Simulation summary

Crystal & Symmetry & Method & Remark & Compression modulus [GPa] & observed \\
\hline
AgAuK4Sb2 & C2/m, monoclinic & PET-MAD-S 1.6 (machine-learned potential) & - & 17 & - \\
ordered HgTe0.75Se0.25 & P-43m, cubic & Stillinger-Weber (force field) & - & 44 & - \\
Ni2CuAl & Pmm2 & EAM (force field) & doubtful: it relaxed to a cell whose proportions differ from the given one's by over 8% & 73 & - \\
ferroelectric LiO3Ta & R3c, rhombohedral & DFT (PBE) & - & 121 & bulk modulus = 126.36 GPa (trigonal, 298 K, Hill average of measured adiabatic single-crystal elastic constants) \\
Cu3Au-type Ag3Au & - & DFT (PBEsol) & - & 133 & - \\
AlGaInN3 & P3m1, trigonal & DFT (PBEsol) & - & 169 & - \\
N3Ti2Zr & Immm, orthorhombic & DFT (PBE) & - & 258 & - \\
O3Y2 & Pbcn, orthorhombic & DFT (PBEsol) & - & 157 & O3Y2 (C-type cubic bixbyite, Ia-3): bulk modulus = 147 GPa (powder, high-pressure XRD) \\
ordered Sn0.75Ge0.25S2 & I-42m, tetragonal & PET-OMat-S+D3(BJ) (machine-learned potential) & - & 31 & - \\
FeMnTiV & P4mm, tetragonal & SevenNet-l3i5 (machine-learned potential) & - & 188 & - \\
AlGaN3Y & Cc, monoclinic & PET-MAD-S 1.6+D3(BJ) (machine-learned potential) & - & 173 & - \\
ordered Cd0.5Hg0.5Se0.25Te0.75 & Cm, monoclinic & Stillinger-Weber (force field) & - & 45 & - \\
TlGaGe2Te2 & R3m & DFT-LDA & - & 33 & - \\
K6Cl5Br & C2/m & DFT (PBE) & - & 19 & - \\
Mo2TaW2 & C2/m, monoclinic & PET-OMat-S (machine-learned potential) & - & 257 & - \\
HfZrN2 & C2/m & PET-OMat-S (machine-learned potential) & - & 245 & - \\
CaMg3Te8 & R-3 & SevenNet-0 (machine-learned potential) & - & 36 & - \\
Co3IrRu & I4mm, tetragonal & MACE-MPA-0 (machine-learned potential) & - & 242 & - \\
ordered In0.5Ga0.5S & P3m1, trigonal & PET-MAD-S 1.6+D3(BJ) (machine-learned potential) & - & 36 & - \\
ordered Sc0.25Al0.5In0.25N & Cm, monoclinic & DFT (PBE) & doubtful & 163 & - \\
B2GaPbY6 & P4/mmm, tetragonal & PET-OMAD-S (machine-learned potential) & - & 62 & - \\
Al4BaSi4Zr & P2/m, monoclinic & MACE-MPA-0 (machine-learned potential) & - & 71 & - \\
Fe5Co4Ni & P4/mmm & PET-OMat-S (machine-learned potential) & - & 168 & - \\
MoNb2Si8Ti & C222, orthorhombic & MACE-MPA-0 (machine-learned potential) & - & 197 & - \\
BrCs4P & R-3m, rhombohedral & DFT (PBE) & - & 8 & - \\
ordered Mg0.2Zn0.8S & Imm2, orthorhombic & MACE-MPA-0 (machine-learned potential) & - & 68 & - \\
S4SnZr & P2/m, monoclinic & PBE+D3(BJ) & - & 35 & - \\
IrPtSi2 & P21/m, monoclinic & MACE-MPA-0 (machine-learned potential) & - & 208 & - \\
YSc4N5 & C2/m & DFT (PBEsol) & - & 200 & - \\
Nb3BC & Pmc21 & PET-OMAD-S (machine-learned potential) & - & 243 & - \\
Ga4AsPSb2 & Pm & DFT (PBE) & - & 54 & - \\
CoGeNi3Si3 & Pm, monoclinic & PET-OMat-S (machine-learned potential) & - & 164 & - \\